Simulation summary

ZrVO<sub>4</sub> (zirconium vanadium oxide) in Pmc2<sub>1</sub>, in the TiVO<sub>4</sub> lattice by r²SCAN → calculated band gap 0.00 eV
Bi2Te3-type In2Te3 in R-3m, +2.4% biaxial strain in the (0001) plane by PBE+D3(BJ) → density of states within about 0.2 eV of the Fermi level 0.290 states/eV per atom, energy relative to the unstrained cell 7.742 meV/atom, mean in-plane stress, positive in tension 1.642 GPa
BaCaSn<sub>2</sub>O<sub>6</sub> (barium calcium tin oxide) in P4/mmm by PBE → density 6.074 g/cm³, mean distance to the nearest neighbour 2.225 Å, lattice constant a 5.829 Å, lattice constant c 4.110 Å, mean distance from the Sn site to its 6 nearest neighbours 2.059 Å
Hg<sub>3</sub>Zn<sub>2</sub>Se<sub>2</sub>Te<sub>3</sub> in R3m by PET-OMAD-S (machine-learned potential) (remark: without LO-TO splitting) → top optical phonon 213 cm-1
SnSSe, two-dimensional crystal, in the WSSe lattice by MACE-MPA-0 (machine-learned potential) → lowest optical phonon at the zone centre (negative if imaginary) 21.11 cm⁻¹
cubic BP by GW (G0W0@PBE) → calculated smallest direct gap 4.285 eV; vs lab value: BP (F-43m): smallest direct gap = 4.25 eV (film, photo- and electroreflectance)
AlGaO<sub>3</sub> (aluminum gallium oxide) in R3c, under biaxial strain of +2% in the (11-20) plane, other dimensions fixed by PBEsol → energy relative to the unstrained cell 10.93 meV/atom, mean in-plane stress, positive in tension 9.658 GPa
Fe2Ni in C2/m by MACE-MPA-0 (machine-learned potential) → energy of formation 0.02 eV/atom
NiPTe<sub>3</sub> in R-3 by rev-vdW-DF2 → density of states within about 0.2 eV of the Fermi level 0.712 states/eV per atom
Cd<sub>2</sub>Nb<sub>2</sub>O<sub>7</sub> (cadmium niobium oxide) in Fd-3m by TPSS → mean electron mass 0.33 m_e
CdSn<sub>2</sub>O<sub>5</sub> (cadmium tin oxide) in Cmcm, under biaxial strain of -1.5% in the (001) plane by PBE → volume 14.4 Å³/atom
ZnSn<sub>2</sub>GeO<sub>4</sub> in Cm, P = 4 GPa by SCAN → calculated smallest direct gap 1.474 eV
In<sub>3</sub>GaP<sub>2</sub>As<sub>2</sub> in R3m by vdW-DF-C09 → volume 26.1 Å³/atom
M'-YTaO4 in P2/c, started as P2/c by PBEsol → shortest distance from Ta to another atom 1.876 Å
In3Ga5N8 in Pm by PBEsol → volume 12.8 Å³/atom
In<sub>3</sub>NAs<sub>2</sub> in I-4m2 by CHGNet 0.3.0+D3(BJ) (machine-learned potential) (remark: doubtful: it relaxed to a cell whose proportions differ from the given one's by over 8%; without LO-TO splitting) → top optical phonon 335 cm-1
GeTe in F-43m by HSEsol → calculated band gap 0.00 eV; vs lab value: GeTe (distorted rock salt, R3m): band gap = 0.6 eV
NbCrN in P4/nmm, +2.4% biaxial strain in the (001) plane by PBE → strain normal to the (001) plane -1.282 %
TiCrC<sub>2</sub> (titanium chromium carbide) in R-3m by r²SCAN → density of states within about 0.2 eV of the Fermi level 0.438 states/eV per atom, mean Fermi velocity 3.133 10⁵ m/s
Li2PtH4 in I4/mmm by PBEsol → elastic constant C33 69.45 GPa, elastic constant C44 8.33 GPa, Poisson's ratio (Hill average) 0.303, longitudinal speed of sound in a polycrystal 3.255 km/s, transverse speed of sound in a polycrystal 1.729 km/s, elastic Debye temperature 274.3 K
MnMoO<sub>4</sub> (manganese molybdenum oxide) in Cmmm, under biaxial strain of +1% in the (010) plane by PET-OMat-S (machine-learned potential) (remark: doubtful: it relaxed to a cell whose proportions differ from the given one's by over 8%) → energy relative to the unstrained cell 11.15 meV/atom, mean in-plane stress, positive in tension -4.743 GPa
InGa<sub>3</sub>N<sub>4</sub> (indium gallium nitride) in P3m1 by LDA → calculated band gap 0.41 eV; vs lab value: In0.25Ga0.75N (alloy, wurtzite, P63mc): band gap = 2.71 eV (film, spectroscopic ellipsometry)
2H-SiGe, -1% [1-100] uniaxial strain by Tersoff (force field) → volume 21.2 Å³/atom
InAl2GaPAs3 in Pm, +1% biaxial strain in the (001) plane by PBEsol → calculated smallest direct gap 0.966 eV
InGaAlSb<sub>3</sub> (indium gallium aluminum antimonide) in P3m1 by r²SCAN (remark: doubtful: the gap is so narrow that the bands may be inverted) → mean electron mass 0.03 m_e
CsCl-type ScRu by CHGNet 0.3.0 (machine-learned potential) → shear modulus (Hill average) 22.16 GPa, Young's modulus (Hill average) 63.77 GPa, elastic constant C11 213.0 GPa, elastic constant C12 155.3 GPa, elastic constant C44 18.54 GPa, Poisson's ratio (Hill average) 0.439; vs lab value: Young's modulus = 155 GPa (B2)
Ba<sub>3</sub>ZrSn<sub>2</sub>O<sub>9</sub> (barium zirconium tin oxide) in Pmm2, in the Ba<sub>3</sub>ZrTi<sub>2</sub>O<sub>9</sub> lattice by r²SCAN (remark: doubtful) → hole mass (harmonic mean over directions) 1.200 m_e
AgCu3O2 in Cmce, -2% biaxial strain in the (001) plane by r²SCAN → calculated band gap 0.64 eV
gamma-ZrH in P42/mmc by MACE-MPA-0 (machine-learned potential) → volume 13.1 Å³/atom; vs lab value: volume = 13.01 Å³/atom (diffraction)
KNaPbN<sub>2</sub> (potassium sodium lead nitride) in P-4m2 by PBEsol (remark: doubtful) → density of states within about 0.2 eV of the Fermi level 0.146 states/eV per atom
Na<sub>2</sub>Bi<sub>2</sub>S<sub>3</sub>Se in Imm2, -3.6% [010] uniaxial strain by PBE → energy relative to the unstrained cell 13.58 meV/atom, uniaxial stress, positive in tension -5.036 GPa
intermetallic MnFeCoSn in F-43m, -1.5% [110] uniaxial strain by PET-OMat-S (machine-learned potential) → energy relative to the unstrained cell 1.786 meV/atom, uniaxial stress, positive in tension -2.861 GPa